copper tin phosphide (Cu4SnP4) (space group #215) by GGA-PBE => energy of formation 0.10 eV/atom
TaNbO5 (space group P21/m), -4.5% biaxial strain in the (001) plane, other dimensions held by PBE0@PBE => theoretical smallest direct gap 4.896 eV
A-type Lu2O3 (space group #164) by GGA-PBEsol => bulk modulus 163 GPa; vs measured: Lu2O3 (Mn2O3 type, Ia-3): bulk modulus 138.96 GPa (polycrystal, 293 K, isothermal, 96% dense, resonance)
ordered CdSe0.25Te0.75 (space group #8), +2.4% biaxial strain parallel to (100) by r²SCAN => volume 34.6 Å³/atom
Ba2Ag2PAs (space group P-6m2) by HSE => theoretical smallest direct gap 0.999 eV
ordered PbZr0.5Ti0.5O3 (space group #99) by PBE+U => theoretical band gap 2.32 eV
calcium oxide (CaO2) (space group #139) by LDA => theoretical band gap 2.80 eV
GdMnGe2O7 (space group #67) by PBE+U => lattice constant a 7.982 Å, lattice constant b 13.66 Å, lattice constant c 4.810 Å
WMo3S4Te4 (space group Pm) by PBE+D3(BJ) => volume 20.7 Å³/atom
HfSnSi2O8 (space group #119), -3.6% biaxial strain parallel to (001) by GGA-PBEsol => theoretical smallest direct gap 3.340 eV
GeSb (space group #194) by LDA (VWN) (remark: doubtful: it includes the strain energy of another functional's geometry) => energy relative to the rocksalt structure 35.78 meV/atom
dhcp Pd (space group #194) by GGA-PBEsol => density of states within about 0.2 eV of the Fermi level 2.160 states/eV per atom, mean Fermi velocity 2.383 10⁵ m/s
ordered Sn2.5Ge0.5C2 (space group #160) by GGA-PBEsol (remark: doubtful: the cells may differ in a second way, such as a distortion that only some of them made, so their differences needn't come from the stated change) => lattice constant a 3.523 Å, lattice constant c 50.56 Å
W3SnSe6Te2 (space group #187) by GGA-PBEsol (remark: doubtful: it includes the strain energy of another functional's geometry) => energy of formation -0.27 eV/atom
InGaNAs (space group #160), -1% biaxial strain parallel to (11-20) by PET-OMat-S (machine-learned potential) => volume 19.4 Å³/atom
Zr3Se2S4 (space group P-1), +0.5% biaxial strain in the (001) plane by r²SCAN+D3(BJ) => longest distance from Se to its first shell of neighbours 2.695 Å, strain normal to the (001) plane -0.232 %
scandium gallium arsenide (ScGaAs2) (space group #166) by PW91 => energy of formation -0.56 eV/atom
WSSe, ultrathin sheet, in-plane εxx = εyy = -1% by GGA-PBE => electron affinity 3.62 eV
MnNBr (space group #187), at p = 3 GPa by LDA (remark: not the ground state) => net moment 1.33 μB/atom
PdCo3 (space group Cmmm) by MACE-MPA-0 (machine-learned potential) => bulk modulus 185 GPa
nickel tin tantalum oxide (NiSnTa2O8) (space group #12) by GGA-PBE (remark: doubtful) => hole mass (harmonic mean over directions) 6.957 m_e
ordered Ba0.5Sr0.5Hf0.5Ti0.5O3 (space group #82) by GGA-PBEsol => volume 13.1 Å³/atom
nickel oxide (NiO) (space group #216) by PET-OMat-S (machine-learned potential) => bulk modulus 124 GPa; vs measured: NiO (Fm-3m): bulk modulus 189 GPa
Fe2PtCo (space group Pmmm) by EAM (force field) => volume 11.9 Å³/atom
ordered Ba0.5Sr0.5TiO3 (space group #225), +1.5% biaxial (001) strain at constant perpendicular cell length by GGA-PBEsol => theoretical band gap 1.73 eV; vs measured: Ba0.5Sr0.5TiO3 (alloy, Pm-3m): optical gap 3.96 eV (film)
ordered Hf0.25Zr0.75O2 (space group #38), +0.75% biaxial strain parallel to (001) by GGA-PBE (remark: doubtful) => hole mass (harmonic mean over directions) 1.536 m_e
ordered Hf0.5Zr0.5GeO4 (space group #82), -2% biaxial strain parallel to (001) by GGA-PBEsol (remark: doubtful) => hole mass (harmonic mean over directions) 1.404 m_e
trigonal Te (space group P3221), +0.8% uniaxial strain along [1-100] by r²SCAN+D3(BJ) => theoretical smallest direct gap 0.344 eV; vs measured: unstrained Te (P3121): band gap 0.33 eV (298 K)
hafnium ruthenium bismuth arsenide (Hf3Ru3BiAs2) (space group #143), +3% biaxial strain parallel to (0001) by MACE-MPA-0 (machine-learned potential) => energy relative to the unstrained cell 17.27 meV/atom, mean in-plane stress, positive in tension 4.729 GPa
Hf2Zr2SnS10 (space group P-3m1), +1.5% biaxial strain in the (0001) plane by PET-OMAD-S+D3(BJ) (machine-learned potential) => energy relative to the unstrained cell 4.488 meV/atom, mean in-plane stress, positive in tension 2.307 GPa
ordered GeSe0.5Te0.5, ultrathin sheet, uniaxial strain of +2% in the sheet plane, transverse to the shortest primitive vector by rev-vdW-DF2 => electron affinity 3.95 eV
rock-salt ZrN (space group #225) by PW91 => volume 12.2 Å³/atom; vs measured: volume 11.99 Å³/atom (diffraction)